[LDA] tetragonal Be4CsP3 (P4/mmm) (remark: doubtful: it includes the strain energy of another functional's geometry): formation energy from the elements = -0.40 eV atom⁻¹
[r2SCAN] tetragonal C4GeSi3Zr2 (I-4m2): mass density = 4.442 g/cm3, average nearest-neighbour interatomic distance = 2.028 Å, lattice constant a = 3.380 Å, c lattice constant = 25.35 Å, mean Zr-site bond distance (CN = 4) = 2.180 Å
[HISS] orthorhombic AuSn (Cmcm): theoretical band gap = 0.00 eV [experiment: AuSn (B8_1, P63/mmc): band gap 0 eV (a metal, no gap)]
[r2SCAN] ZrTaB4 (P6/mmm), 2 + 2 superlattice: electronic density of states near the Fermi level (within about 0.4 eV) = 0.186 states/eV per atom
[r2SCAN] tetragonal InOSe2Y (P4/nmm): min. optical phonon freq. at Γ (imag. as negative) = 26.34 cm^-1
[r2SCAN] tetragonal Au3Ga2Zn (P4/mmm), lattice parameters set to Ir3ZnGa2 values: ρ0λ along c = 11.21 10⁻¹⁶ Ω m²
[AM05+U] rhombohedral MgS2Se2Zn3 (R3m): volume per atom = 21.4 A^3/atom
[optB88-vdW] orthorhombic Bi2PtSr (Cmmm): volume per atom = 30.2 A^3/atom
[SevenNet-0 (machine-learned potential)] orthorhombic Mn2NiRh3Sc2 (Fmmm): G_Hill = 30.86 GPa, Hill Young's modulus EH = 86.00 GPa, maximum zone-centre phonon frequency ω_max of the modelled cell = 223.3 cm^-1, ΔE_mix vs. P4/mmm ScMnRh2 and P4/mmm ScMnNi2 = -5.085 meV per atom, Poisson's ratio νH in the Hill approximation = 0.393, aggregate compressional wave velocity VP = 4.784 km/s
[LDA] orthorhombic La4S3Se3 (Pmc21): harmonic average of the effective mass of holes over crystal directions = 0.599 m0
[PBEsol] triclinic As2BePb2Sb2Zn (P1): volume per atom = 27.4 A^3/atom
[PBEsol] tetragonal O4SiSn (I-4): theoretical band gap = 3.25 eV
[HISS] tetragonal GeSiZr4 (I422), biaxially strained by -1.5% in the (100) plane: theoretical band gap = 0.00 eV
[PET-OMat-S (machine-learned potential)] orthorhombic Ag2CdGeS2Se2 (Fmm2): formation energy from the elements = -0.32 eV atom⁻¹
[PBEsol] trigonal AgC2N3 (P3121), +4.5% shear strain between [0001] and [11-20] (remark: doubtful: the cell isn't fully relaxed; without LO-TO splitting): highest-frequency Γ mode without LO–TO splitting = 2375 cm^-1
[rev-vdW-DF2] rhombohedral STeW (R3m), under 1 GPa: theoretical minimum vertical band gap = 1.437 eV
[PBEsol] CsKHgF6 (P3m1), on the lattice of CsRbHgF6: min. optical phonon freq. at Γ (imag. as negative) = -36.14 cm^-1
[r2SCAN+D3(BJ)-ATM] Ag2LiRhH6 (Fm-3m): harmonic average of the effective mass of holes over crystal directions = 1.193 m0, maximum zone-centre phonon frequency ω_max of the modelled cell = 2096 cm^-1
[PET-OMAD-S+D3(BJ) (machine-learned potential)] GaAl2P3 (P3m1), -0.8% uniaxial strain along [0001]: energy difference ΔE with respect to the unstrained lattice = 0.545 meV per atom, uniaxial normal stress (compression negative) = -1.113 GPa
[HSE06] zincblende CdSe (F-43m) (remark: without LO-TO splitting): highest-frequency Γ mode without LO–TO splitting = 162 cm^-1 [experiment: zone-centre TO phonon 169 cm⁻¹ (zincblende, 300 K)]
[r2SCAN] SrPdH6 (R-3m), -0.75% uniaxial strain along [0001]: volume per atom = 10.3 A^3/atom
[PBEsol] tetragonal FeMn2Pt (P4/mmm) (remark: doubtful): bulk modulus K = 208 GPa
[PBEsol] trigonal Al2PSb (P3m1), -1.5% [11-20] uniaxial strain (remark: without LO-TO splitting): highest-frequency Γ mode without LO–TO splitting = 414 cm^-1
[HSE06] rhombohedral CdMgTe3Zn (R3m): theoretical minimum vertical band gap = 1.928 eV
[PBEsol] monoclinic Al4As2InSb3 (Cm): G_Hill = 30.09 GPa, Hill Young's modulus EH = 76.78 GPa, Poisson's ratio νH in the Hill approximation = 0.276, Vickers hardness (empirical model) = 4.544 GPa, aggregate compressional wave velocity VP = 4.657 km/s
[rMS-RPBEl] orthorhombic BeSeTeZn (Pmm2), +1.5% [001] uniaxial strain: theoretical band gap = 1.62 eV
[Tersoff (force field)] tetragonal GeSi2 (I-4m2), +1.2% [001] uniaxial strain: energy difference ΔE with respect to the unstrained lattice = 0.957 meV per atom, uniaxial normal stress (compression negative) = 1.231 GPa
[B3LYP] orthorhombic AlIn4P5 (Imm2): theoretical band gap = 2.03 eV [experiment: Al0.2In0.8P (P63mc): band gap 1.8 eV (nanostructure, 300 K, broad cathodoluminescence peak assigned to the shell)]
[LDA] trigonal Ca2O3Sr (P-3m1): formation energy from the elements = -3.46 eV atom⁻¹
[SevenNet-0 (machine-learned potential)] hexagonal AgTiZn (P-6m2), lattice parameters set to HfAgZn values (remark: without LO-TO splitting): highest-frequency Γ mode without LO–TO splitting = 174 cm^-1
[r2SCAN] rhombohedral Cl6Na2SnZn (R3): harmonic average of the effective mass of holes over crystal directions = 1.543 m0
[PBEsol] cubic RuY (Pm-3m): e-ph coupling constant = 0.278, 300 K electron mean free path = 13.02 nm